First-principles data

[PBE+U] CrF6FeRb in Imma, orthorhombic: total magnetic moment per atom = 0.00 μ_B/atom
[PBE+U] Ge3O9SrV in P-6c2, hexagonal: highest spin moment of any atom = 1.010 Bohr magnetons
[HSE06] PZT 50/50 in P4/mmm, tetragonal, at 7.5 GPa: calculated electronic band gap = 3.32 eV
[revPBE+D3] sulfur in P3_121, trigonal, +1.5% biaxial strain in the (0001) plane: volume = 26.2 A^3/atom; vs lab value: unstrained S (Fddd): volume 25.78 Å³/atom (diffraction)
[PET-OMat-S (machine-learned potential)] CuNiRh in Fmm2, orthorhombic: minimum optical phonon frequency ω_min at the Γ point (imaginary modes negative) = -91.99 cm⁻¹
[PBEsol] CaO6SrZr2 in P4/mmm, tetragonal, at 10 GPa: volume = 13.2 A^3/atom
[PBEsol] O8Ti3V in C222, orthorhombic, -3% uniaxial strain along [100]: longest V–neighbour distance in the first coordination sphere = 1.955 Å, average strain perpendicular to the loading direction = 1.350 %
[PBE+D3(BJ)] Mg3O4Zn in Pmmm, orthorhombic, +2.25% shear strain between [001] and [100]: calculated smallest direct gap = 3.158 eV
[PBEsol] C2TaV in P-6m2, hexagonal: bulk modulus K = 323 GPa
[PBE+D3(BJ)] MoS2Se2W in P3m1, trigonal: a-axis lattice constant = 3.213 Å, cell length c = 12.40 Å, D_calc = 7.522 g cm⁻³, average nearest-neighbor distance = 2.448 Å
[PBEsol] tin disulfide in Fd-3m, cubic: a-axis lattice constant = 10.36 Å, D_calc = 4.375 g cm⁻³, average nearest-neighbor distance = 2.572 Å, shortest Sn–neighbor distance in the first coordination shell = 2.572 Å, longest Sn–neighbour distance in the first coordination sphere = 2.572 Å; vs lab value: SnS2 (berndtite, P-3m1): density 4.5 g/cm³ (synthetic)
[revPBE+D3(BJ)] AlGa5Sb6 in Cm, monoclinic: calculated electronic band gap = 0.00 eV
[PBEsol] LaNbO4 in P-4m2, on the lattice of LuNbO4: reciprocal of the direction-averaged inverse hole effective mass = 1.076 m0
[LDA] akimotoite (magnesium metasilicate): volume = 8.6 A^3/atom; vs lab value: volume 8.75 Å³/atom (diffraction)
[r²SCAN+rVV10] MoSe2Te2V in P3m1, trigonal: N(E) within ~0.2 eV of EF = 0.114 states/eV per atom, spin polarisation near the Fermi level = 9.83 %, highest spin moment of any atom = 1.132 Bohr magnetons
[MEAM (force field)] MnCoNi2 in Pmmm, +1.5% uniaxial strain along [010], other dimensions held: strain-induced change in total energy = 1.964 meV per atom, uniaxial stress σ (positive in tension) = 3.662 GPa
[PBE] Ba2BiMn2Sb3 in I4mm, tetragonal: total magnetic moment per atom = 0.00 μ_B/atom
[PBE] cobalt in Im-3m, cubic: volume = 11.1 A^3/atom; vs lab value: Co (Fm-3m): volume 11.13 Å³/atom (diffraction)
[PW91] CuInPt2 in P4/mmm, tetragonal, +1% uniaxial strain along [100] (remark: doubtful): ⟨vF⟩ = 5.707 10⁵ m/s
[HSE06@PBE] Al2LaLuO6 in P4/mmm, tetragonal, at 3 GPa: calculated smallest direct gap = 5.450 eV
[PBE] HfO6Si2 in C222, orthorhombic: volume = 17.3 A^3/atom
[PBEsol] TaWCo6 in P4/mmm (remark: without LO-TO splitting): highest phonon wavenumber at q = 0 (without LO–TO splitting) = 281 cm⁻¹
[PBE] C8PbSi7 in P3m1, trigonal (remark: doubtful: the gap is so narrow that the bands may be crossed or inverted): calculated electronic band gap = 0.02 eV
[optB88-vdW] MoTi in Cmmm, orthorhombic: N(E) within ~0.2 eV of EF = 1.155 states/eV per atom, ⟨vF⟩ = 4.612 10⁵ m/s, G_VRH = 46.32 GPa, Young's modulus E in the Hill approximation = 128.0 GPa
[PBE0] AlCr4CuS8 in F-43m, cubic, -0.75% biaxial strain in the (001) plane: highest spin moment of any atom = 2.817 Bohr magnetons; vs lab value: unstrained AlCr4CuS8 (F-43m): ordered moment 2.2 μB (for Cr, 2 K, powder neutron diffraction)
[WC] Mg3CdO4 in Pm-3m, +2% biaxial strain in the (110) plane, other dimensions held: calculated electronic band gap = 0.90 eV
[PBEsol] hexagonal lanthana, +2.25% biaxial strain in the (0001) plane: perpendicular strain ε⊥ along the (0001) normal = -2.949 %
[r2SCAN] Na2O in Pn-3m, on the lattice of Ag2O (remark: without LO-TO splitting): highest phonon wavenumber at q = 0 (without LO–TO splitting) = 566 cm⁻¹
[PET-OMAD-S (machine-learned potential)] Al3In2N8Y3 in Cm, monoclinic: bulk modulus K = 162 GPa
[PBE] AgI5Li4 in R-3m, rhombohedral: formation energy from the elements = -1.09 eV atom⁻¹
[GLLB-SC] CdS2Zn in P-4m2, tetragonal, +2% uniaxial strain along [110], other dimensions held: reciprocal of the direction-averaged inverse hole effective mass = 0.397 m0
[PBE] cadmium dolomite (C2CdMgO6), -1.5% biaxial strain in the (0001) plane, other dimensions held: calculated smallest direct gap = 4.564 eV